Computed values

Compound  Symmetry  Case  Method  Remark  Result  experiment
PdAgC2  P63/mmc  -  DFT-PBEsol  -  DOS within ~0.2 eV of EF 0.498 states/eV per atom; G_VRH 36.83 GPa; polycrystalline Young's modulus (Hill) 102.9 GPa; C11 181.9 GPa; C12 135.7 GPa; C13 129.7 GPa  -
Ta2WZrSe8  P3m1  -  optB88-vdW  -  DOS within ~0.4 eV of EF 0.471 states/eV per atom  -
K2CaIBr3  Cm  -  DFT-PBEsol  doubtful  hole conductivity effective mass (directional harmonic mean) 1.258 m_0  -
ScAlSi  I4/mmm  -  PET-OMat-S (machine-learned potential)  -  compression modulus 94 GPa  -
ordered Hf0.5Zr0.5B2  Pmmm  superlattice with 1/1 periodicity  PET-MAD-S 1.6 (machine-learned potential)  -  volume 10.0 Å³/atom  -
SiP  P-3m1  biaxial ε∥ = -1%, (0001) plane  rev-vdW-DF2  -  calculated VBM–CBM gap 0.22 eV  unstrained SiP (Cmc21): band gap 1.71 eV
hexagonal Ga2S3  -  +2% biaxial strain parallel to (11-20), zero out-of-plane strain  DFT (LDA)  -  calculated minimum vertical band gap 1.538 eV  unstrained Ga2S3 (monoclinic, Cc): band gap 3.05 eV (single crystal, 300 K, thermoreflectance)
TiPt3S6Te2  P3m1  -  HSE06+D3(BJ)  -  volume 19.0 Å³/atom  -
CaIr2B2  Fddd  -  DFT-PBEsol  -  DOS within ~0.2 eV of EF 0.162 states/eV per atom  -
TaPt2  Cmcm  +0.75% strain applied along the [100] axis  DFT-PBEsol  -  DOS within ~0.2 eV of EF 0.449 states/eV per atom; E(ε) − E(0) 1.079 meV/atom; applied uniaxial stress (σ > 0 for tension) 2.764 GPa  -
MoPt2Au  P4/mmm  fixed MoPt2Cu cell  OFR2  -  DOS within ~0.2 eV of EF 0.518 states/eV per atom; avg. Fermi velocity vF 5.376 10⁵ m/s  -
HfZrNi4B4  Cmmm  +1.2% shear strain between [001] and [010]  DFT (r2SCAN)  -  mean nearest-neighbor separation 2.076 Å; d_min(B–first shell) 1.768 Å; first-shell B bond distance (max.) 1.779 Å  -
Mo2Ru  I4/mmm  -  HSEsol  -  DOS within ~0.2 eV of EF 0.831 states/eV per atom; avg. Fermi velocity vF 5.637 10⁵ m/s  -
HfNi2Ga  Immm  -  hybrid DFT (HSE06)  -  volume 13.8 Å³/atom  HfNi2Ga (Fm-3m): volume 13.81 Å³/atom (diffraction)
YZnGa2Al4  P4/mmm  -  SCAN+rVV10  -  volume 18.3 Å³/atom  -
FrK3I4  Cmmm  -  DFT-PBEsol  -  volume 47.1 Å³/atom  -
In4SnPb3  C222  -  MACE-MPA-0 (machine-learned potential)  -  transverse sound velocity vt of the polycrystalline aggregate 0.836 km s⁻¹; ΘD (elastic) 91.75 K  -
Al3BSb2As2  Amm2  -  DFT-PBEsol  -  volume 23.3 Å³/atom  -
Rb2BaSrSb2  P-4m2  -  DFT (LDA)  -  hole conductivity effective mass (directional harmonic mean) 0.940 m_0  -
Zr2Zn  C2/m  -  hybrid DFT (HSE06)  -  calculated VBM–CBM gap 0.00 eV  -
D03 Mn3Ga  -  -  optB86b-vdW  without LO-TO splitting  maximum zone-center phonon frequency (no LO-TO splitting) 264 cm^-1  -
V4Co4Si3Ge  P-43m  -  DFT (LDA)  -  ΔEf -0.61 eV per atom  -
Hg2Zn3SSe4  R3m  -  Stillinger-Weber (force field)  -  compression modulus 64 GPa  -
CaRu2P2  I4/mmm  -  DFT (r2SCAN)  -  lowest q = 0 optical phonon frequency ν_opt (minus sign if imaginary) 159.7 cm^-1  -